[r2SCAN+D3(BJ)] C2N2S2Se [Pnma]: cell volume per atom = 19.2 Å³ per atom; vs lab value: volume = 20.37 Å³/atom (diffraction)
[PET-OMAD-S (machine-learned potential)] intermetallic Ba4Al [I4/m, #87], constrained to the Ba4Ga lattice: G_H = 7.45 GPa, modulus of elasticity (Hill average) = 18.04 GPa, C11 = 15.12 GPa, C12 = 7.24 GPa, C13 = 5.75 GPa, C33 = 28.62 GPa
[PET-OMAD-S (machine-learned potential)] Sn5Ge6C [P3m1, #156]: bulk elastic modulus = 53 GPa
[PBEsol] Al5Sb3Se3 [Pmm2, #25], uniaxially strained by +0.8% along [010]: electron effective mass m* = 0.20 m0
[HSE06] strontium lanthanum gallium oxide (SrLaGaO4) [I4mm, #107], constrained to the SrLaAlO4 lattice: calculated E_gap = 4.67 eV
[PET-OMAD-S (machine-learned potential)] cesium lithium zinc telluride (CsLiZnTe2) [I-4m2, #119]: cell volume per atom = 30.0 Å³ per atom
[r2SCAN] lanthanum iridium rhodium germanide (La2Ir3RhGe4) [P-4m2, #115], pressure: 10 GPa: ΔV/V = -5.427 %
[SOGGA] intermetallic FeIr9Cu2 [P4/mmm, #123] (remark: doubtful: it includes the strain energy of another functional's geometry): formation energy per atom = 0.15 eV atom⁻¹
[r2SCAN] Cr2TaCN2 [P3m1, #156]: calculated E_gap = 0.00 eV
[PBEsol] intermetallic Ni7CoIn4 [P-6m2, #187]: cell volume per atom = 13.4 Å³ per atom
[r2SCAN] C8H7SbO2 [P21, #4] (remark: doubtful): hole effective mass (harmonic mean over directions) = 4.236 m0
[PET-OMat-S (machine-learned potential)] Cr3Rh4 [I4/mmm], +3% biaxial strain in the (001) plane: ΔE vs. the undeformed cell = 20.69 meV per atom, direction-averaged in-plane stress σ_ip (positive for tension) = 7.413 GPa